Simulation summary

With r²SCAN, we obtain for WNbS₂Se₂ (space group Amm2, orthorhombic) a density of states within about 0.4 eV of the Fermi energy of 0.445 states/eV per atom.
Calculations on YTiGe (space group P4/nmm, tetragonal) with r²SCAN yield a density of states within about 0.4 eV of the Fermi energy of 0.922 states/eV per atom.
Calculations on AgCuGa4 (space group P4/mmm) with r²SCAN yield a density of states within about 0.4 eV of the Fermi energy of 0.277 states/eV per atom.
Calculations on V₃GaC₂ (space group P6₃/mmc, hexagonal) with vdW-DF-cx yield a density of states within about 0.4 eV of the Fermi energy of 0.545 states/eV per atom.
With MS-B86bl, we obtain for Ag₄CuAu₃Sb₄ (space group I4̄2m, tetragonal) a density of states within about 0.4 eV of the Fermi energy of 0.295 states/eV per atom.
With r²SCAN-L, we obtain for MoH (space group P6₃/mmc, hexagonal) a density of states within about 0.4 eV of the Fermi energy of 0.497 states/eV per atom.
Calculations on Hf2TiTe3H6 (space group Cm) with LDA yield a density of states within about 0.4 eV of the Fermi energy of 0.216 states/eV per atom.
Calculations on Ta₂Ni (space group Fmmm, orthorhombic) with r²SCAN yield a density of states within about 0.4 eV of the Fermi energy of 0.871 states/eV per atom.
Calculations on InNiSe2 (space group P-6m2) with PBEsol (remark: doubtful) yield a density of states within about 0.4 eV of the Fermi energy of 0.733 states/eV per atom.
With PBEsol, we obtain for CoPt4Cd (space group P4/mmm) a density of states within about 0.4 eV of the Fermi energy of 0.864 states/eV per atom, a spin polarization P close to the Fermi level of -25.59 %, a largest normal-mode wavenumber at the simulation cell's Brillouin-zone center of 246.1 cm^-1 and a maximum spin magnetic moment on a single atom of 1.999 μ_B.
Calculations on Rh2AlSi2 (space group C2/m) with MGGAC yield a density of states within about 0.4 eV of the Fermi energy of 0.225 states/eV per atom.
With SCAN+rVV10, we obtain for TeO₂F₂ (space group Pmm2, orthorhombic) (at the lattice parameters of WO₂F₂) a density of states within about 0.4 eV of the Fermi energy of 0.074 states/eV per atom.
With HSE03, we obtain for Y₂PtAl (space group Amm2, orthorhombic) a density of states within about 0.4 eV of the Fermi energy of 0.739 states/eV per atom.
With PBEsol, we obtain for Ca₂IrPtZn (space group Cm, monoclinic) a density of states within about 0.4 eV of the Fermi energy of 0.378 states/eV per atom and a largest normal-mode wavenumber at the simulation cell's Brillouin-zone center of 239.9 cm^-1.
With BEEF-vdW, we obtain for ZrMoSe₄ (space group Pmmn, orthorhombic) (at the lattice parameters of ZrMoS₄) a density of states within about 0.4 eV of the Fermi energy of 0.619 states/eV per atom.
With PBEsol+SOC, we obtain for NiAs-type TiS a density of states within about 0.4 eV of the Fermi energy of 0.626 states/eV per atom.
Calculations on LaAu₂ZnCd (space group F222, orthorhombic) with WC yield a density of states within about 0.4 eV of the Fermi energy of 0.519 states/eV per atom.
Calculations on In₄Co₄BiSb₃ (space group P4̄3m, cubic) (uniaxial ε_[110] = +2%, ε⊥ = 0) with rVV10 yield a density of states within about 0.4 eV of the Fermi energy of 0.788 states/eV per atom.
With HISS, we obtain for CuAuAg4 (space group C2/m) a density of states within about 0.4 eV of the Fermi energy of 0.216 states/eV per atom.
Calculations on PdRh₂Al₃ (space group P3̄m1, trigonal) with LDA yield a density of states within about 0.4 eV of the Fermi energy of 0.483 states/eV per atom.
Experimentally, Au2Mn (I4/mmm) has an ordered moment of 3.6 μB (powder, for Mn, 0 K, neutron diffraction). Calculations on Au2Mn (space group C2/m) with r²SCAN+rVV10 yield a density of states within about 0.4 eV of the Fermi energy of 0.307 states/eV per atom, a spin polarization P close to the Fermi level of -8.93 % and a maximum spin magnetic moment on a single atom of 4.173 μ_B.
Calculations on IrPtRh₂ (space group P2/m, monoclinic) with PBEsol yield a density of states within about 0.4 eV of the Fermi energy of 1.369 states/eV per atom, a largest normal-mode wavenumber at the simulation cell's Brillouin-zone center of 236.6 cm^-1 and an IrRh–PtRh mixing energy (R3̄m endmembers as reference) of 27.46 meV/atom.
Calculations on Ir₄Mg₃In₅ (space group P4̄3m, cubic) with r²SCAN+rVV10 yield a density of states within about 0.4 eV of the Fermi energy of 0.377 states/eV per atom.
With HISS+SOC, we obtain for ZnTa₃B₈ (space group P6/mmm, hexagonal) a density of states within about 0.4 eV of the Fermi energy of 0.198 states/eV per atom.